Computed values

We ran r2SCAN on cubic Eu1 Ge1 Li2 (Fm-3m, no. 225) and found that its V/N is 18.9 Å^3/atom.
Experimentally, NbN (Fm-3m) has a volume of 10.52 Å³/atom (diffraction). We ran PBE on epsilon-NbN (P63/mmc, no. 194) and found that its V/N is 10.8 Å^3/atom.
When orthorhombic C1 Hf2 N4 (Immm, no. 71) is calculated with r2SCAN+rVV10, the V/N is 14.6 Å^3/atom.
When rhombohedral Cd1 Mn1 S2 (R3m, no. 160) is calculated with r2SCAN, the V/N is 23.4 Å^3/atom.
We ran PBE on rhombohedral F6 Li1 P1 (R-3, no. 148) and found that its V/N is 12.1 Å^3/atom.
Experiment gives Co1 La1 O3 (C2/c) a volume of 11.11 Å³/atom (diffraction). When cubic Co1 La1 O3 (Pm-3m, no. 221) is calculated with r2SCAN+U, the V/N is 11.4 Å^3/atom.
When tetragonal Ba1 Be2 N2 (I4/mcm, no. 140) is calculated with r2SCANh, the V/N is 13.4 Å^3/atom.
We ran PBEsol on CoIr (P4/mmm) and found that its V/N is 12.2 Å^3/atom.
We ran r2SCAN on orthorhombic B1 Mo1 W1 (Cmcm, no. 63) and found that its V/N is 12.2 Å^3/atom.
When LiCdBO3 (P-6) is measured, the volume is 10.88 Å³/atom (diffraction). We ran r2SCAN on hexagonal LiCdBO3 and found that its V/N is 10.8 Å^3/atom.
Experiment gives RbErO2 (R-3m) a volume of 16.66 Å³/atom (diffraction). We ran r2SCAN+rVV10 on RbErO2 (R-3m) and found that its V/N is 16.4 Å^3/atom.
When ThIr (Pnma) is calculated with PBE, the V/N is 23.7 Å^3/atom.
When monoclinic O7 P1 S1 V1 (P21, no. 4) is calculated with r2SCAN+rVV10, the V/N is 12.8 Å^3/atom.
We ran r2SCAN+U on CdFeOCl3 (P2/m) and found that its V/N is 28.0 Å^3/atom.
We ran r2SCAN+U on monoclinic Fe1 O8 Re2 (C2/m, no. 12) and found that its V/N is 18.8 Å^3/atom.
We ran r2SCAN+rVV10 on orthorhombic O4 Rb1 Tl2 V1 (Imm2, no. 44) and found that its V/N is 20.1 Å^3/atom.
We ran r2SCAN+U on monoclinic F7 Fe2 Tl1 (P21, no. 4) and found that its V/N is 15.6 Å^3/atom.
We ran r2SCAN+U on Li2CrO3 (R-3c) and found that its V/N is 7.8 Å^3/atom.
When Ta4GeAs3 (Pmmn) (no spin) is calculated with r2SCAN, the V/N is 17.5 Å^3/atom.
We ran r2SCAN+U+rVV10 on trigonal Co2 Li1 O3 (P-3m1, no. 164) and found that its V/N is 9.0 Å^3/atom.
In experiments on GeS (Pnma), the volume is 20.54 Å³/atom (diffraction). We ran PBE on cubic GeS (Fm-3m, no. 225) and found that its V/N is 20.1 Å^3/atom.
When trigonal Gd1 Mg8 (P-3m1, no. 164) is calculated with PBE, the V/N is 24.1 Å^3/atom.
When tetragonal Co2 Ge1 La2 Si1 (P4mm, no. 99) is calculated with r2SCAN, the V/N is 20.5 Å^3/atom.
When trigonal Eu1 Mg2 N2 (P-3m1, no. 164) is calculated with PBE, the V/N is 14.1 Å^3/atom.